Calculations on Ni(CH2CHCH2)2 + PH3 → Ni(CH2CHCH2)(PH2) + CH3CHCH2 (gas-phase protonolysis) with CCSD(T)//ωB97X-D3(BJ) (remark: the same calculation in ωB97M-V missed its lab check on activation energies; the saddle lies below the separated products; a large T1 diagnostic; its basis overbinds saddles with such heavy atoms, so the barrier is probably too low) yield a ΔH‡(298 K) relative to separated reactants on the singlet surface of 77.9 kJ mol⁻¹.
Calculations on gaseous AlCl2(hmds) (name: (bis(trimethylsilyl)amido)dichloroaluminium) with ωB97M-V//ωB97X-D3(BJ) (remark: not checked against measurements) yield an adiabatic ionization energy of 8.50 eV, an electron affinity E(optimized neutral) − E(optimized anion) of 0.71 eV and a vertical photodetachment energy of the anion of 2.14 eV.
Calculations on the F–vacancy complex (F_O–Vac_Zr) in zircon-type ZrSiO4 (charge 0, spin 1/2, about C1 symmetry, nucleus: Zr with 8 O at 1.98 to 2.41 Å, 2.41 Å from the atom with the most spin) with r2SCAN on HSE06 geometries (remark: this charge is never the stable one; the isotropic part lacks core polarization; in a test radical the isotropic part was over 25% off the all-electron value) yield a ⁹¹Zr dipolar hyperfine term T (A∥ = a_iso + 2T) of 0.38 MHz.
With GGA-PBEsol, we obtain for the band of the antisymmetric Hf-O stretch of OH bonded to two Hf (one mode per cell) at the reacting site after the step O-H* + HfI4 → O-HfI3* + HI on hydroxylated (-111) face of monoclinic-phase HfO2 with singly coordinated OH at 2.3 nm⁻² and bridging OH at 2.3 nm⁻² (supercell cross-section 1.3 nm²) (remark: such values missed their lab check in r2SCAN+rVV10; the product may have lower forms; less sure, as it couples to atoms that were held) a harmonic vibrational frequency of 461 cm⁻¹.
Calculations on the band of the rock of CH3 bonded to Si (the 2nd highest in wavenumber of 3 such; one mode per cell) at the reacting site before the step O-H* + HfCl4 → O-HfCl3* + HCl on SiO2(101) (α-cristobalite) terminated by 2.4 OH and 2.4 trimethylsilyloxy groups per nm² (supercell cross-section 1.6 nm²) with rev-vdW-DF2 (remark: not checked against measurements; one of several forms of this termination; less sure, as it couples to atoms that were held) yield an IR intensity per cell from the dynamic dipole normal to the surface of 0.5 km/mol.
Calculations on solid Mn2(C4H14NSi2)4 (C4H14NSi2 has SMILES C[SiH](C)[N-][SiH](C)C) (molecular crystal, space group P-1, 1 formula unit per primitive cell) with rev-vdW-DF2 (remark: the crystal's bond lengths may be wrong, to judge by measurements) yield a lowest zone-centre optical phonon wavenumber of 24 cm⁻¹.
With optB86b-vdW on r2SCAN geometries, we obtain for IrAl intermetallic in Pm-3m a heat of formation of -0.93 eV atom⁻¹. In the lab, it shows a formation enthalpy of -185.5 kJ/mol (powder, direct synthesis calorimetry).
With r²SCAN, we obtain for the substitutional Ru-Ru pair on Mo sites in Mo in Im-3m (separated by 2.95 Å, their lattice sites by 3.15 Å, 4 host atoms adjacent to both, 108-site supercell) (remark: this method missed its lab check on indium's pairs in Cu and Ag) an Eb (positive if bound) of 0.086 eV.